Computed values

## zircon terbium vanadate
HSE06+D3 results
C33: 343 GPa
C44: 50.5 GPa
C66: 16.1 GPa
experiment: C66 13.1 GPa

## orthorhombic BaHgS₂ (Pmc2₁, No. 26)
SCAN results
cell volume per atom: 28.3 Å3/atom
experiment: volume 27.86 Å³/atom (296 K, diffraction)

## L12 CrPt₃ (Pm3̄m, No. 221)
DFT (LDA) results
total magnetic moment per atom: 0.65 Bohr magnetons per atom
experiment: saturation moment per atom 0.63 μB (spontaneous magnetization)

## tetragonal EuPd₂Si₂ (I4/mmm, No. 139)
revPBE results
local spin moment on Eu: 6.66 μB

## cubic Ba (barium) (Im3̄m, No. 229)
vdW-DF3-opt2 results
bulk modulus: 10 GPa
experiment: bulk modulus 10.5 GPa

## Pt5Se4 (P21/c), on the r2SCAN structure
RPA results
E_form: -0.33 eV atom⁻¹
experiment: formation enthalpy -242.7 kJ/mol (monoclinic, 298 K)

## tetragonal KAg₂PS₄ (I4̄2m, No. 121)
HSEsol results
cell volume per atom: 22.1 Å3/atom
experiment: volume 22.56 Å³/atom (diffraction)

## β-palladium hydride
DFT-r2SCAN results
cohesive energy E_coh: 3.27 eV atom⁻¹
experiment: cohesive energy 3.29 eV per atom

## witherite (barium carbonate)
PBE+D3 results
lattice parameter along the a axis: 6.433 Å
unit-cell edge length b: 5.334 Å
lattice parameter c: 8.922 Å
experiment: a = 5.31 Å (oP20, on the paper's own axes)

## orthorhombic NaMnF₃ (sodium manganese trifluoride) (Pnma, No. 62)
rev-vdW-DF2 results
C33: 91.1 GPa
C44: 20.8 GPa
C66: 26.1 GPa

## C15 yttrium dialuminide
optB86b-vdW results
bulk modulus: 83 GPa
experiment: bulk modulus 80 GPa

## CdI2-type cobalt iodide
r2SCAN+U+rVV10, corrected for spin-orbit coupling results
E_form: -0.26 eV atom⁻¹
experiment: formation enthalpy -88.7 kJ/mol (298 K)

## α-manganese(II) sulfide, on the r2SCAN structure
TASK results
computed electronic band gap: 2.64 eV

## skutterudite cobalt triantimonide
optB86b-vdW results
C33: 191 GPa
C44: 50.8 GPa
C66: 50.8 GPa

## chalcopyrite AgFeSe₂, on the r2SCAN structure
HISS results
computed direct gap E_g^dir: 2.20 eV

## rock-salt NaCl (Fm-3m)
B3LYP results
maximum phonon frequency at Γ with the non-analytical term correction: 248 cm⁻¹
long-wavelength LO phonon frequency ω_LO: 248 cm⁻¹
experiment: zone-centre LO phonon 265 cm⁻¹

## 1T-TiSe2 (P-3m1)
r2SCAN0 results
shear modulus (isotropic average): 20.4 GPa
polycrystalline elastic modulus E: 48.9 GPa
polycrystalline Poisson's ratio ν: 0.198
C11: 129 GPa
C12: 25.9 GPa
C13: 4.4 GPa
experiment: C11 120 GPa, C12 42 GPa

## monoclinic TaCl₅ (tantalum pentachloride) (C2/m, No. 12)
MS2 results
lattice parameter along the a axis: 19.387 Å
unit-cell edge length b: 18.320 Å
lattice parameter c: 6.193 Å
∠(a, c): 90.67 degrees

## B33 ZrNi (Cmcm, No. 63)
r2SCAN+D3 results
lattice parameter along the a axis: 3.245 Å
unit-cell edge length b: 9.965 Å
lattice parameter c: 4.029 Å
experiment: a = 3.268, b = 9.937, c = 4.101 Å (diffraction, on the paper's own axes)

## triclinic Hg₇InS₆Cl₅ (P1̄, No. 2), on the r2SCAN+rVV10 structure
LAK results
computed direct gap E_g^dir: 2.13 eV

## orthorhombic GdNi (Cmcm, No. 63)
r2SCAN+rVV10 results
cell volume per atom: 20.0 Å3/atom
experiment: volume 20.66 Å³/atom (diffraction)

## red bronze KMo3O9 (C2/m)
PBE+D3 results
lattice parameter along the a axis: 14.673 Å
unit-cell edge length b: 7.678 Å
lattice parameter c: 6.412 Å
∠(a, c): 92.81 degrees

## CaSnSiO5 (C2/c)
RPBE results
bulk modulus: 100 GPa

## cassiterite (tin dioxide)
B3LYP results
remark: the highest of several in any direction
long-wavelength LO phonon frequency ω_LO: 726 cm⁻¹